First-principles data

1. orthorhombic In1 Nb1 O4 in Pnc2: r²SCAN+D3(BJ)+SOC volume 12 Å³/atom [experiment: In1 Nb1 O4 (P2/c): volume = 11.96 Å³/atom (diffraction)]
2. monoclinic Bi1 In1 O2 in C2/m: DFT-HSE06 calculated band gap 0.0 eV
3. orthorhombic Al1 As1 Ga1 Sb1 in Pmc2₁, +0.5% (100) biaxial strain: DFT-HSE06 (remark: without LO-TO splitting) highest zone-center phonon 352 cm-1
4. rhombohedral C1 Ge1 Si8 in R3m, cell parameters taken from SnSi₈C: DFT-PBEsol (remark: without LO-TO splitting) highest zone-center phonon 691 cm-1
5. tetragonal Si2 W2 Zr1 in P4/mbm: BEEF-vdW volume 16 Å³/atom
6. PtAl5 in P-3m1, on the lattice of NiAl5: DFT-PBEsol (remark: without LO-TO splitting) highest zone-center phonon 381 cm-1
7. tetragonal Pt4 Sb1 in I4/m: PET-MAD-S 1.6 (machine-learned potential) (remark: without LO-TO splitting) highest zone-center phonon 145 cm-1
8. tetragonal Al6 Cu1 Pt1 in P4/mmm: PET-MAD-S 1.6 (machine-learned potential) elastic constant C44 40.02 GPa, Poisson's ratio (Hill average) 0.314, longitudinal speed of sound in a polycrystal 5.508 km/s, transverse speed of sound in a polycrystal 2.868 km/s, elastic Debye temperature 391.9 K
9. rhombohedral Cl2 I1 K1 in R3̄m: DFT-r2SCAN electron effective mass 1.11 m_e
10. TiAl3-type Pd₃In in I4/mmm, +1% (110) biaxial strain: DFT-r2SCAN lattice constant a 4.122 Å, lattice constant c 7.597 Å, density 11.17 g/cm³, mean distance to the nearest neighbour 2.802 Å, shortest distance from Pd to its first shell of neighbours 2.802 Å, longest distance from Pd to its first shell of neighbours 2.945 Å [experiment: unstrained Pd3In (I4/mmm): a = 4.1, c = 7.476 Å]
11. monoclinic Cu5 In1 in C2/m, -1.5% (001) biaxial strain: PET-OMat-S (machine-learned potential) energy relative to the unstrained cell 4.084 meV/atom, mean in-plane stress, positive in tension -3.372 GPa
12. triclinic B2 O5 Pb1 S1 Zr1 in P1: AM05 (remark: doubtful: it includes the strain energy of another functional's geometry) energy of mixing from PbB2ZrO6 and PbB2ZrS6 in the R-3 structure 0.255 meV/atom
13. MgSe in R3m: PET-OMAD-S (machine-learned potential) (remark: without LO-TO splitting) highest zone-center phonon 297 cm-1
14. tetragonal Mg1 Pd2 Pt1 in P4/mmm, +1% (001) biaxial strain: DFT-HSE06 lowest optical phonon at the zone centre (negative if imaginary) 115.8 cm⁻¹
15. Zr2InN in P63/mmc, -1% biaxial strain in the (11-20) plane: DFT-r2SCAN (remark: without LO-TO splitting) highest zone-center phonon 523 cm-1
16. orthorhombic As1 Ga2 In2 N3 in Pmm2, +1.2% (010) biaxial strain: DFT-PBEsol (remark: without LO-TO splitting) highest zone-center phonon 536 cm-1
17. tetragonal Cu1 N4 Zr3 in I4/mmm: MACE-MPA-0 (machine-learned potential) elastic constant C44 81.65 GPa, Poisson's ratio (Hill average) 0.301, longitudinal speed of sound in a polycrystal 6.464 km/s, transverse speed of sound in a polycrystal 3.451 km/s, elastic Debye temperature 504.0 K
18. tetragonal Cu1 In3 Sb2 Te2 in P4̄m2: DFT-HSE06 formation energy -0.3 eV/atom
19. monoclinic Bi2 S1 Te2 in C2/m: PBE0 calculated band gap 1.3 eV [experiment: Bi2 S1 Te2 (R-3m): band gap = 0.22 eV (polycrystal, from the Seebeck coefficient against temperature)]
20. Be2Al2Si2P5N in P1, -3.6% uniaxial strain along [100]: DFT-PBEsol lowest optical phonon at the zone centre (negative if imaginary) 114.6 cm⁻¹
21. monoclinic B2 Pb1 S1 Se3 in C2: WC energy of mixing from PbB2Se4 and PbB2S4 in the I422 structure 2.920 meV/atom
22. hexagonal C1 Si3 in P6̄m2, +2.25% (0001) biaxial strain: PET-OMat-S (machine-learned potential) lowest optical phonon at the zone centre (negative if imaginary) 92.25 cm⁻¹
23. tetragonal Mn1 Sn1 Zn1 in P4/nmm: DFT-PBEsol (remark: not the ground state) volume 16 Å³/atom
24. cubic Cu1 Ga1 Mg1 Rh1 in F4̄3m: DFT-r2SCAN volume 14 Å³/atom
25. cubic ordered Sr₀.₂₅Ca₀.₇₅O in Pm3̄m: OFR2 formation energy -2.9 eV/atom
26. monoclinic Br5 In3 Na2 in C2/m: evGW0@r²SCAN calculated smallest direct gap 3.413 eV
27. La3P2S in Immm: DFT-HSE06 calculated band gap 0.0 eV
28. trigonal Cd1 Mg1 O3 Zn1 in P3̄m1, -2% axial strain in the [0001] direction: DFT-r2SCAN (remark: without LO-TO splitting) highest zone-center phonon 616 cm-1
29. rhombohedral Al3 As5 B2 in R3m, +2.4% (101̄0) biaxial strain: DFT-r2SCAN (remark: without LO-TO splitting) highest zone-center phonon 634 cm-1
30. hexagonal As1 Br1 S1 in P6₃mc: vdW-DF-C09 volume 24 Å³/atom
31. orthorhombic Ag1 Al1 S1 Te1 in I2₁2₁2₁: DFT-PBEsol hole mass (harmonic mean over directions) 0.475 m_e
32. orthorhombic Ir1 Si2 Ta1 in Pmc2₁: DFT-r2SCAN volume 15 Å³/atom